BaCuFeF6 (Pnma) by r²SCAN+U -> calculated band gap 0.00 eV
PtO2 (Pbcn), no spin by DFT-r2SCAN -> calculated band gap 0.63 eV; vs measured: PtO2 (P-3m1): band gap = 1.8 eV (nanostructure, quoted from Jin et al.)
CaRuSiSe5 (P2_12_12_1) by DFT-r2SCAN -> calculated band gap 0.00 eV
CaMg4Te5 (P6_3/mmc) by r²SCAN+rVV10 -> calculated band gap 1.83 eV
ScMg2Si2 (P6_3/mmc) by DFT-r2SCAN -> calculated band gap 0.00 eV
CrSb2O4 (P4_2/mbc) by DFT-HSE06 -> calculated band gap 0.00 eV
WTeO6 (Imma) by DFT-HSE06 -> calculated band gap 3.80 eV
magnesium monosulfide (MgS) (P-43m) by DD-RSH-CAM -> calculated band gap 5.79 eV
Bi2S5 (C2) by r²SCAN+rVV10 -> calculated band gap 0.82 eV
Nb3In6Si (P-42_1m) by DFT-r2SCAN -> calculated band gap 0.00 eV
Ga2Sn3O9 (R-3c), no spin by r²SCAN+rVV10 -> calculated band gap 2.14 eV
Fe2HfO5 (Cmcm) by DFT-HSE06 -> calculated band gap 3.78 eV
CaMgGe2 (Cmcm) by DFT-r2SCAN -> calculated band gap 0.00 eV
NdYSc2O6 (P4_2/nmc) by DFT-r2SCAN (remark: 4f levels left out) -> calculated band gap 4.58 eV
SiO2(NO2)(NO3) (R-3m) by HSE06+D3 -> calculated band gap 3.20 eV
Rb6Cu4Pd5S12 (C2/m) by r²SCAN+rVV10 -> calculated band gap 0.50 eV
Si2O3NH (P2_1) by DFT-HSE06 -> calculated band gap 6.59 eV
AgPN2 (I-42d) by DFT-HSE06 -> calculated band gap 3.38 eV
Ta9B19N25 (P3) by DFT-r2SCAN -> calculated band gap 0.00 eV
MgAuInSe2 (P-3m1) by r²SCAN+rVV10 -> calculated band gap 0.00 eV
Cs3FeI4F (Cm) by r²SCAN+U -> calculated band gap 3.07 eV
(ClO2F)2·HF (P1) by DFT-HSE06 -> calculated band gap 4.84 eV
CaNi5H7 (P63mc) by DFT-r2SCAN -> calculated band gap 0.00 eV
Nb2O2BrF5 (P-1) by DFT-HSE06 -> calculated band gap 2.21 eV
K4CuSb3 (P2_1) by DFT-HSE06 -> calculated band gap 1.25 eV
FePd2Se2 (Ibam) by OFR2 -> calculated band gap 0.00 eV
Li3Mo4O5N3 (P63mc) by r²SCANh -> calculated band gap 1.13 eV
(NH4)2K3Al4TaF22 (P1) by DFT-HSE06 -> calculated band gap 6.94 eV
BeAl2As2Te (P3m1) by DFT-HSE06 -> calculated band gap 2.14 eV
Pd3Si2S6 (R-3m) by DFT-HSE06 -> calculated band gap 2.40 eV
BiAl3Te6 (P-31c) by r²SCAN+rVV10 -> calculated band gap 2.26 eV
NiSc2O5 (C2/m) by DFT-HSE06 -> calculated band gap 2.84 eV